## GaZnTlS$_{4}$ (I$\bar{4}$)
G₀W₀@r2SCAN results
calculated electronic energy gap E$_{g}$ in the G0W0 approximation: 2.31 eV

## beta-VO$_{5}$P (Pnma)
G₀W₀@r2SCAN results
calculated electronic energy gap E$_{g}$ in the G0W0 approximation: 3.72 eV

## YO(NO3) (Pcca)
G₀W₀@r2SCAN results
calculated electronic energy gap E$_{g}$ in the G0W0 approximation: 5.78 eV

## Tl$_{5}$TeI$_{3}$ (P1)
G₀W₀@r2SCAN results
calculated electronic energy gap E$_{g}$ in the G0W0 approximation: 2.30 eV

## ilmenite-type SnZnO$_{3}$ (R$\bar{3}$)
G₀W₀@r2SCAN results
calculated electronic energy gap E$_{g}$ in the G0W0 approximation: 3.80 eV
expt.: optical gap = 3.7 eV (at an unstated temperature, by optical absorption)

## AlInZnSe$_{4}$ (I$\bar{4}$)
G₀W₀@r2SCAN results
calculated electronic energy gap E$_{g}$ in the G0W0 approximation: 2.98 eV

## ZnF$_{2}$ (P$\bar{3}$m1)
G₀W₀@r2SCAN results
calculated electronic energy gap E$_{g}$ in the G0W0 approximation: 8.44 eV
expt.: ZnF2 (P42/mnm): band gap = 7.0 eV

## MoO$_{3}$ (Ima2)
G₀W₀@r2SCAN results
calculated electronic energy gap E$_{g}$ in the G0W0 approximation: 3.46 eV
expt.: MoO3 (Pnma): band gap = 2.9 eV